According to r²SCAN, manganese mononitride (MnN) (P6₃/mmc) (remark: not the ground state) has a density of states within about 0.2 eV of the Fermi level of 0.516 states/eV per atom, a mean Fermi velocity of 3.601 10⁵ m/s, a spin polarisation near the Fermi level of -44.18 % and a largest spin moment on one atom of 2.631 μB. Experimentally, MnN (theta-MnN, tetragonally distorted NaCl type, I4/mmm) has an ordered moment of 3.3 μB (for Mn, 300 K, neutron powder diffraction).